Simulation summary

Calculations on Sr<sub>2</sub>GaSiC<sub>6</sub> (space group P-6m2) (wavelength: 800, thickness: 10) with PBEsol yield a C* of 5, a solar-weighted absorptance of a planar surface of 49 %, a daylight transmittance at a film thickness of 10 nm of 42 %, a width of the hyperbolic energy window of 0.00 eV and a polarization-dependent reflectance difference (800 nm) of 29 points.
With r2SCAN, harmonic, we obtain for CdP4 (space group P21/c) a top-to-bottom frequency ratio of the lowest-lying gap in the r2SCAN phonon spectrum (set to 1 in the absence of a gap) of 1.25, a r2SCAN phonon cutoff frequency ω<sub>max</sub> of 486 1/cm and a lowest Γ-point optical phonon frequency (r2SCAN, negative if imaginary) of 33 1/cm.
With r2SCAN, we obtain for V<sub>5</sub>S<sub>4</sub> (space group I4/m) a crystallographic density D<sub>x</sub> of 5.04 g/cm³ and a D(E<sub>F</sub>) of 0.60 per eV per atom.
With r2SCAN, we obtain for Mg11NiCu8Sn10 (space group R3m) (no spin) a heat of formation of -0.18 eV/atom.
Calculations on YPTe (space group Pnma) with r2SCAN yield an atomic volume of 24.9 Å3/atom.
Calculations on PrRh2Si2 (space group I4/mmm) with r2SCAN yield a room-temperature resistivity of 24.1 μΩ-cm. In the lab, it shows a resistivity of 85 μΩ cm (ThCr2Si2-type body-centred tetragonal, single crystal, in the basal plane, 300 K, ac four-probe).
Calculations on CsMg2Bi2 (space group I4/mmm) (wavelength: 1550, thickness: 10) with r2SCAN yield a CIE b* of -11, a C* of 15, a solar-weighted absorptance of a planar surface of 67 %, a daylight transmittance at a film thickness of 10 nm of 65 %, a width of the hyperbolic energy window of 0.00 eV and a polarization-dependent reflectance difference (1550 nm) of 34 points.
With r2SCAN, we obtain for NaLi3FeH6 (space group R-3m) a magnetic moment per atom of 0.00 Bohr magnetons per atom.